First-principles data

formula & symmetry & experimental value & method & atomic volume [Å3/atom] \\
\hline
Mn₅(TeO₃)₄Cl₂ & P2₁/c & volume 15.94 Å³/atom (293 K, diffraction) & r²SCAN+U+rVV10 & 15.5 \\